Task: estimate the LDA result for rhombohedral aluminium carbide.
Answer: calculated widest gap near the Fermi level 1.304 eV and calculated gap between filled and empty levels 1.304 eV
Measurements on it find a band gap of 2.3 eV (single crystal, optical absorption).

Q: What does r2SCAN+rVV10 give for the neutral V_Co defect in a sheet of AgCoCl₃ (periodic cell with 20 atoms) (remark: not the ground state)?
A: The calculated widest gap near the Fermi level is 0.909 eV and the calculated gap between filled and empty levels is 0.000 eV.

Q: What does r2SCAN give for Sn substituting for P in LaCrP2O8 (space group P-3) (1 in 6)?
A: The calculated widest gap near the Fermi level is 3.031 eV and the calculated gap between filled and empty levels is 0.000 eV.

Q: What does HLE17 give for ordered Ga₀.₇₅Al₀.₂₅N (space group I4̄2m)?
A: The calculated widest gap near the Fermi level is 2.838 eV and the calculated gap between filled and empty levels is 2.838 eV.
As measured, Ga0.75Al0.25N (alloy, P63mc) has a band gap of 3.95 eV (film, 106 nm, 300 K, spectroscopic ellipsometry).

Task: estimate the HSE12 result for the Cl_O defect (4-fold site) in BaCaRu₂O₈ (space group P1̄) (1 of 24 replaced).
Answer: calculated widest gap near the Fermi level 2.616 eV, calculated gap between filled and empty levels 2.616 eV, net spin moment of the cell 11 μB and largest spin moment on one atom 0.969 μB

Task: estimate the PBEsol result for 21R-silicon carbide.
Answer: calculated widest gap near the Fermi level 1.735 eV and calculated gap between filled and empty levels 1.735 eV
In the lab, it shows a band gap of 2.86 eV (21R, exciton energy gap, at 4.2 or 6 K).

Task: estimate the LDA result for Se substituting for Cl in rorisite (CaFCl) (space group P4/nmm) (under +1.2% of biaxial strain in the (001) plane, 1 in 8).
Answer: calculated widest gap near the Fermi level 4.145 eV and calculated gap between filled and empty levels 0.033 eV

Q: What does HSE06 give for P substituting for Se (next to 2 Cd and 2 Hg) in Cd2HgSe2Te (space group Cm) (1 in 12)?
A: The calculated widest gap near the Fermi level is 0.776 eV and the calculated gap between filled and empty levels is 0.000 eV.